- Al$_{2}$N$_{6}$ScY$_{3}$ [C2/m]: GW (G0W0@r2SCAN) theoretical band gap 1.40 eV
- Bi$_{7}$La$_{3}$ [Cmmm]: HSE06 hybrid DFT theoretical band gap 0.00 eV
- PSnSr$_{4}$(101) surface [P4/mmm], d$_{slab}$ = 17.4 Å: HSE06 hybrid DFT theoretical band gap 0.00 eV
- Se$_{2}$Zr [P-6m2]: HSE06+D3 theoretical band gap 0.61 eV [experimental value: Se2Zr (P-3m1): optical gap 1.2 eV (nominal composition, actually Se-deficient, optical measurements)]
- GePt$_{5}$ [C2/m]: r2SCAN+SOC theoretical band gap 0.00 eV
- TaRh2 [I41/amd], (001) surface, 6.0 Å film: HSE06 hybrid DFT theoretical band gap 0.00 eV
- HfInPd(10-10) surface [P-62m], d$_{slab}$ = 19.7 Å: HSE06 hybrid DFT theoretical band gap 0.00 eV
- Cl$_{3}$K$_{2}$Tl(001) surface [Immm], d$_{slab}$ = 13.3 Å: HISS theoretical band gap 4.98 eV
- Co$_{3}$Fe$_{4}$ [R-3m]: HSEsol theoretical band gap 0.00 eV
- Nb5VW4 [P4/mmm], (101) surface, 12.5 Å film: HISS theoretical band gap 0.00 eV
- L12 Ir$_{3}$V: DFT (PBEsol) theoretical band gap 0.00 eV
- CuGd$_{2}$O$_{4}$(100) surface [I4/mmm], d$_{slab}$ = 3.9 Å: DFT (PBEsol) theoretical band gap 0.00 eV [experimental value: bulk CuGd2O4 (I4/mmm): band gap 1.41 eV (powder, diffuse reflectance)]